Computed values

* Pb₂MgBr₅Cl in #8: PBEsol volume 30.3 Å³ per atom
* In4GaAs2P3 in R3m: r²SCAN volume 25.7 Å³ per atom
* BiZn₄CsAs₂ in #123, at 1 GPa: HSE06 volume 25.1 Å³ per atom
* NbIr3 in Pm-3m, +2% uniaxial strain along [110]: rev-vdW-DF2 volume 15.2 Å³ per atom [measured: unstrained NbIr3 (Pm-3m): volume 14.75 Å³/atom (diffraction)]
* Tl₃AsO₄ in #173: r²SCAN volume 21.5 Å³ per atom
* BC8 Si, +1.5% uniaxial strain along [001]: r²SCAN volume 18.5 Å³ per atom [measured: unstrained Si (Ia-3): volume 18.26 Å³/atom (diffraction)]
* Sn2TiS3Se3 in P3m1, at 2 GPa: rVV10 volume 22.8 Å³ per atom
* GaAlNP in P3m1, -2.25% uniaxial strain along [11-20]: HSE06 volume 15.0 Å³ per atom
* Sn₂Si₇C in #160, +0.75% biaxial strain in the (0001) plane: PBEsol volume 20.6 Å³ per atom
* TaInO₄ in #65: PBEsol volume 12.3 Å³ per atom [measured: TaInO4 (P2/c): volume 11.98 Å³/atom (diffraction)]
* NiCuAg₈ in #65, +1.5% biaxial strain in the (001) plane: PET-OMAD-S (machine-learned potential) volume 15.6 Å³ per atom
* TaZr₂HfN₄ in #156: PET-OMat-S (machine-learned potential) volume 11.6 Å³ per atom
* Mn₃Ti₅Ge₄ in #12: PBEsol volume 14.4 Å³ per atom
* RbMoTeO6 in P312: PBEsol volume 16.9 Å³ per atom
* ZrTaIr2 in Pm: r²SCAN volume 17.3 Å³ per atom
* Ga₅PtSc₃ in #189: PBEsol volume 17.1 Å³ per atom
* Cu₂LaP₂ in #139: PBEsol volume 16.3 Å³ per atom
* GaAlP2 in R3m: PBEsol volume 20.3 Å³ per atom
* B2 AlCo in #221, +1% biaxial strain in the (111) plane: MS-PBEl volume 11.5 Å³ per atom
* Cs₄Sr₄AsPBi₂ in #107: r2SCAN+D3(BJ)+SOC volume 44.1 Å³ per atom
* L12 CoNi₃ in #221, +1.6% biaxial strain in the (001) plane: MEAM (force field) volume 11.1 Å³ per atom
* Nb3Pd in Cmmm: PBEsol volume 16.7 Å³ per atom
* Zr₅Te in #65, at 8 GPa: HSE06 volume 20.9 Å³ per atom
* HfMoGe in Pnma: HISS volume 16.8 Å³ per atom
* P₂Se in #11: rVV10 volume 22.5 Å³ per atom
* Ga₃SbAs₂ in #119: r2SCANh volume 24.5 Å³ per atom
* PbGe₂Si₅ in #121: HSE06 volume 22.7 Å³ per atom
* K₃Br₂Cl in #63: LDA volume 30.2 Å³ per atom
* LiNa₂O₃ in #8: MACE-MPA-0 (machine-learned potential) volume 13.3 Å³ per atom
* Mn₂Ge in #194: PBEsol volume 12.1 Å³ per atom
* ZrP₂O₆F₂ in #164, +2% biaxial strain in the (0001) plane: rVV10 volume 13.8 Å³ per atom
* PdSr₂H₄ in #139: r²SCAN volume 15.0 Å³ per atom